First-principles data

NaGeVO4 (Pnma, No. 62)
functional: r2SCAN+U
spin polarisation of the current along its most favourable direction: 0.0 %
largest altermagnetic band splitting: 0.00 eV
average AM spin splitting: 0.000 eV
altermagnetic (AM) stabilisation energy ΔE = min(E_non-AM) − min(E_AM): -0.7 meV per magnetic atom

CuZnFe4O8 (Cm)
functional: r2SCAN+U
magnetization M: 0.00 Bohr magnetons per atom
lab value: Cu0.5Zn0.5Fe2O4 (alloy, Fd-3m): saturation moment per atom = 0.671 μB

Ag2BiSbS4 (R-3m)
functional: r²SCAN
volume per atom: 21.8 A^3/atom

Hg3S2F2 (I213)
functional: HSE06+D3
magnetization M: 0.00 Bohr magnetons per atom

KTaV2O8 (P-3m1, No. 164), spin polarisation off
functional: r²SCAN
volume per atom: 16.3 A^3/atom

CsIF4 (I4/mcm, No. 140)
functional: GGA-PBE
E_form: -1.97 eV per atom

CaGeF6 (P-31c, No. 163)
functional: r²SCAN
calculated E_g (direct): 7.43 eV

Be3MnTe4 (I-42m, No. 121)
functional: HSE
calculated E_g: 2.50 eV

UTiO5 (Pma2, No. 28)
functional: r2SCAN+rVV10
E_form: -3.19 eV per atom

ErCuSi (P6_3/mmc, No. 194)
functional: GGA-PBE
theoretical density: 7.87 g/cm3
electronic DOS g(E_F): 0.38 per eV per atom

Rb2TaO3F (I4mm)
functional: HSEsol
calculated E_g: 3.74 eV

Ba8Bi4H2O (I4/mmm, No. 139)
functional: r2SCAN+rVV10
volume per atom: 34.8 A^3/atom

Mn2VBr6 (P2/m, No. 10)
functional: r2SCAN+rVV10
conduction band edge spin splitting: 0.97 eV

YMgTl (P6_3mc, No. 186)
functional: r²SCAN
theoretical density: 6.96 g/cm3
energy above the convex hull of competing phases: 50 meV/atom
cohesive energy per atom: 3.04 eV per atom
electronic DOS g(E_F): 0.23 per eV per atom

KCuCl2 (I-42d, No. 122)
functional: GGA-PBE
volume per atom: 25.6 A^3/atom

NaCuBe2O4 (C2/m, No. 12)
functional: r2SCAN+rVV10
bulk modulus K: 84 GPa

BP3 (R-3m, No. 166)
functional: r²SCAN
magnetization M: 0.00 Bohr magnetons per atom

RbCuO2 (Cmcm, No. 63)
functional: r2SCAN+rVV10
volume per atom: 18.9 A^3/atom
lab value: volume = 19.50 Å³/atom (diffraction)

CsMnFeTe3 (C2/m), transition: Néel
functional: r2SCAN+rVV10 fit to orders
Weiss temperature θ from a fit to spin-configuration energies: -1561 K

NiHfWO6 (P4_2nm, No. 102)
functional: r2SCAN+U
calculated E_g: 2.93 eV

LiTi2Pd (Fm-3m, No. 225)
functional: GGA-PBE
E_form: -0.09 eV per atom

LiMgMn2Te4 (I-4, No. 82)
functional: r2SCANh
volume per atom: 31.8 A^3/atom

Fe2O3 (Cmc2_1, No. 36)
functional: GGA-PBE
magnetization M: 0.00 Bohr magnetons per atom
lab value: Fe2O3 (maghemite (γ)): saturation moment per atom = 0.486 μB (0 K)

Pd2CuSn (P4/mmm)
functional: the RPA on formation and cohesion (on PBEsol's orbitals)
RPA cohesive energy: 3.78 eV per atom